When TiSn₂S₆ (R-3) is calculated with DFT (LDA), the density of states within about 0.2 eV of the Fermi level is 0.163 states/eV per atom.
We ran DFT-PBEsol on CaYIr₂Ga (Imm2) and found that its density of states within about 0.2 eV of the Fermi level is 0.539 states/eV per atom, its shear modulus (Hill average) is 45.68 GPa, its Young's modulus (Hill average) is 121.4 GPa, its Poisson's ratio (Hill average) is 0.329, its longitudinal speed of sound in a polycrystal is 4.276 km/s and its transverse speed of sound in a polycrystal is 2.157 km/s.
When L10 AuCu (P4/mmm) (-1.5% biaxial strain in the (100) plane) is calculated with HLE17, the density of states within about 0.2 eV of the Fermi level is 0.255 states/eV per atom and the mean Fermi velocity is 13.47 10⁵ m/s.
We ran DFT-r2SCAN on Sr2N (R-3m) (on the lattice of Ca2N) and found that its density of states within about 0.2 eV of the Fermi level is 0.324 states/eV per atom and its mean Fermi velocity is 4.516 10⁵ m/s.
When Cu₃Pb (I4/mmm) is calculated with DFT-PBEsol, the density of states within about 0.2 eV of the Fermi level is 0.286 states/eV per atom, the mean Fermi velocity is 8.874 10⁵ m/s and the energy relative to the Pmmn structure is 84.43 meV/atom.
We ran TM on NbWAu₈ (P4/m) and found that its density of states within about 0.2 eV of the Fermi level is 0.995 states/eV per atom.
When Bi₂RuAlO₆ (R-3m) (cell parameters taken from Bi₂RuFeO₆) is calculated with DFT-r2SCAN, the density of states within about 0.2 eV of the Fermi level is 0.294 states/eV per atom, the spin polarisation near the Fermi level is -100 % and the largest spin moment on one atom is 0.792 μB.
We ran SCAN on Ti₂Cr (I4/mmm) ((001) plane strained biaxially by +3%) and found that its density of states within about 0.2 eV of the Fermi level is 1.629 states/eV per atom, its mean Fermi velocity is 2.426 10⁵ m/s, its energy relative to the unstrained cell is 18.46 meV/atom and its mean in-plane stress, positive in tension is 6.180 GPa.
When Fe₂Cu₄SeS₃ (Cm) is calculated with r2SCAN+rVV10, the density of states within about 0.2 eV of the Fermi level is 0.424 states/eV per atom.
When B₅N₃As₂ (Cm) ((001) plane strained biaxially by +1%) is calculated with DFT-PBEsol, the density of states within about 0.2 eV of the Fermi level is 0.023 states/eV per atom, the energy relative to the unstrained cell is 2.411 meV/atom and the mean in-plane stress, positive in tension is 4.774 GPa.
We ran DFT-r2SCAN on Co₂NiGe (P4/mmm) and found that its density of states within about 0.2 eV of the Fermi level is 0.950 states/eV per atom, its mean Fermi velocity is 2.511 10⁵ m/s, its spin polarisation near the Fermi level is -44.43 % and its largest spin moment on one atom is 1.543 μB.
When MnFe₃PtNi (Pmm2) is calculated with DFT-r2SCAN, the density of states within about 0.2 eV of the Fermi level is 0.446 states/eV per atom, the spin polarisation near the Fermi level is -37.53 % and the largest spin moment on one atom is 3.618 μB.
When Ti2Ir2In (P4/mbm) is calculated with DFT-PBEsol, the density of states within about 0.2 eV of the Fermi level is 0.672 states/eV per atom.
When HfZrWSe₆ (P312) is calculated with OFR2, the density of states within about 0.2 eV of the Fermi level is 0.622 states/eV per atom.
When BaMn2As2 (I4/mmm) is calculated with DFT-PBEsol, the density of states within about 0.2 eV of the Fermi level is 0.215 states/eV per atom and the largest spin moment on one atom is 3.202 μB. In experiments on it, the ordered moment is 3.88 μB (tetragonal ThCr2Si2-type, for Mn, 10 K, neutron powder diffraction).
We ran WC on delta′-niobium nitride (under 1.5 GPa pressure) and found that its density of states within about 0.2 eV of the Fermi level is 0.318 states/eV per atom and its mean Fermi velocity is 4.256 10⁵ m/s.